## rhombohedral BaTiO3 (space group R3m), -1% uniaxial strain along [0001]
DFT (PBE) results
remark: without LO-TO splitting
highest zone-center phonon frequency: 530 cm⁻¹
experimental value: unstrained BaTiO3 (R3m): highest zone-centre phonon 522 cm⁻¹ (single crystal, Raman scattering)